Calculated properties

We ran SevenNet-l3i5 (machine-learned potential) on Al4BP4Sb (R3m) (at 3 GPa) (remark: without LO-TO splitting) and found that its highest phonon wavenumber at q = 0 (without LO–TO splitting) is 519 cm⁻¹. We ran HSE06 on CuBiZrS4 (#74) (at 1 GPa) and found that its calculated minimum direct band gap is 1.108 eV. We ran r²SCAN on Sr2FeCuO6 (#148) (on the lattice of Sr2FeAuO6) and found that its near-Fermi-level density of states (DOS, window half-width ≈ 0.2 eV) is 0.396 states/eV per atom, its spin polarization near E_F is -92.86 % and its largest atomic spin magnetic moment is 2.561 μB. We ran PBEsol on bismuth monotelluride (#225) (on the lattice of InTe) and found that its near-Fermi-level density of states (DOS, window half-width ≈ 0.2 eV) is 0.659 states/eV per atom and its mean Fermi speed is 13.74 10⁵ m/s. When Ta2CAs (#160) is calculated with r²SCAN, the near-Fermi-level density of states (DOS, window half-width ≈ 0.2 eV) is 0.410 states/eV per atom, the mean Fermi speed is 6.184 10⁵ m/s, the ħω_p (directional average) is 5.932 eV, the ab-plane unscreened plasma frequency is 5.752 eV, the Drude plasma frequency for light polarized along c is 6.275 eV and the mean ρ_0 × λ over crystal directions is 10.04 10⁻¹⁶ Ω m². When TiPdGe (P-62m) is calculated with HSE12+SOC, the calculated energy band gap is 0.0 eV. When SrCaAuSb (F-43m) is calculated with HSE06, the incompressibility is 43 GPa. We ran SevenNet-0 (machine-learned potential) on LaCu (#63) (remark: doubtful: it relaxed to a cell whose proportions differ from the given one's by over 8%; without LO-TO splitting) and found that its highest phonon wavenumber at q = 0 (without LO–TO splitting) is 103 cm⁻¹. We ran MACE-MPA-0 (machine-learned potential) on BeOsSi (#107) and found that its lowest zone-center optical phonon frequency (negative if imaginary) is 221.6 cm⁻¹. When Cd2Pb2SSe2Te (#38) is calculated with HSE06, the heat of formation is -0.5 eV per atom. We ran r²SCAN on Y4Au3Cd (#123) and found that its cell volume per atom is 24 Å³/atom. When In2PBi (#122) is calculated with r²SCAN, the maximum zone-centre vibrational frequency of the computational cell is 299.9 cm⁻¹. When MgCd5S6 (#146) is calculated with PBEsol, the cell volume per atom is 24 Å³/atom. We ran PBEsol on rock-salt BaTe (Fm-3m) (-1.5% biaxial strain in the (001) plane) and found that its cell volume per atom is 41 Å³/atom. In experiments on unstrained BaTe (Fm-3m), the volume is 42.62 Å³/atom (diffraction). When ordered Cd0.5Zn0.5S (#115) (at 1 GPa) is calculated with rVV10+U, the calculated minimum direct band gap is 1.314 eV. We ran HSEsol on Ta5Co (Cmmm) and found that its lowest zone-center optical phonon frequency (negative if imaginary) is 105.4 cm⁻¹.